Crystal; Space group; Case; Functional; Remark; Result; measured
Ru3PtAl4; R-3m; (0001) plane strained biaxially by +1.5%; r²SCAN; -; calculated band gap 0.0 eV; -
Mn4PdPtNi4; P4/m; -; r2SCAN+rVV10; without LO-TO splitting; highest phonon wavenumber at q = 0 (without LO–TO splitting) 287 cm-1; -
Mg2BeZn2Te5; I-4m2; -; PBEsol; -; cell volume per atom 29 Å³ per atom; -
HgCd4Se2Te3; R3m; -; r²SCAN; -; calculated smallest valence-to-conduction band gap at the same k-point 0.351 eV; -
LuTiTaO6; P-31c; -; r²SCAN; -; cell volume per atom 12 Å³ per atom; -
AlGaS2Te; P43; -; r2SCAN0; -; calculated band gap 4.2 eV; -
orthorhombic yttrium nickelate; -; -; PBEsol; -; net spin moment 0.1 μB per atom; -
B2 iron monoaluminide; -; (111) plane strained biaxially by +0.8%; HSE06; -; "density of states within about 0.2 eV of the Fermi energy 0.343 states/eV per atom; spin polarization near the Fermi level -44.50 %; largest atomic spin magnetic moment 2.529 μ_B"; unstrained FeAl (Pm-3m): ordered moment = 0 μB (for Fe)
ScSiO; R-3m; at the lattice parameters of YSiO; GW (G₀W₀@r2SCAN); -; "strong-absorption edge at α = 10 × 10⁴ cm⁻¹ 1.833 eV; R at 589 nm 37.29 %; n at 589 nm 3.826; k (589 nm) 1.055; n at 193 nm 1.647; k (193 nm) 1.794"; -
MgZn3S2Se2; R3m; -; HSE06; -; calculated band gap 2.7 eV; -
In2Al6P5As3; P3m1; -; M06-SX; -; calculated smallest valence-to-conduction band gap at the same k-point 1.899 eV; -
Hg2Zn3S5; R3m; -; PET-OMAD-S (machine-learned potential); -; "G_H 24.48 GPa; Hill-averaged Young's modulus 65.46 GPa; elastic stiffness coefficient c11 95.21 GPa; elastic stiffness coefficient c12 50.36 GPa; elastic stiffness coefficient c13 46.70 GPa; elastic stiffness coefficient c33 128.9 GPa"; -
Ca2Ag2Bi2Se3S3; Pm; at the lattice parameters of Sr2Ag2Bi2Se3S3; PBEsol; -; m_e* 0.28 m_0; -
YLuO3; R-3c; -; SCAN; -; m_e* 0.48 m_0; -
Hg2Be3Se3Te2; Cm; uniaxially strained by +1% along [010]; PBEsol; -; m_e* 0.12 m_0; -
C3I3N3; R-3c; -; HSE06+D3(BJ); -; ΔH_f 0.2 eV atom⁻¹; ICN (R3m): formation enthalpy = 166.2 kJ/mol (298 K)